DFT results

rubidium copper carbide (RbCuC₂) (space group P4/mmm)
functional: LDA
V/N: 23.2 Å³ per atom
experimental value: volume 24.47 Å³/atom (diffraction)

Cd₄Hg₂SSe₅ (space group P3m1)
functional: PBEsol+D3(BJ)
remark: doubtful: it includes the strain energy of another functional's geometry
formation energy per atom: -0.38 eV/atom

Al₄SeS₃ (space group Cm), in the unit cell of Ga₄SeS₃
functional: r2SCAN+D3(BJ)
average nearest-neighbor distance: 2.330 Å
average of the 4 shortest interatomic distances from the Al site: 2.400 Å

palladium silver carbide (PdAgC₂) (space group P6₃/mmc)
functional: PBEsol
B_0: 167 GPa

gallium nitride (space group R3m), under 5 GPa pressure
functional: r2SCAN+D4
mean high-frequency relative permittivity: 5.371
polarization-averaged long-wavelength refractive index: 2.317
signed birefringence (n_ε − n_ω): 0.015
experimental value: GaN (wurtzite, P63mc) at ambient pressure: electronic permittivity 5.35 (high-frequency), refractive index 2.33 (visible range)

BaAgAuSiSe₄ (space group C2)
functional: HSE06
formation energy per atom: -0.89 eV/atom

titanium hafnium vanadium germanide (Ti₂HfVGe₂) (space group P4̄m2)
functional: PBEsol
calculated VBM–CBM gap: 0.00 eV

Cd4SSeTe2 (space group R3m)
functional: Stillinger-Weber (force field)
remark: without LO-TO splitting
highest phonon wavenumber at q = 0 (without LO–TO splitting): 343 1/cm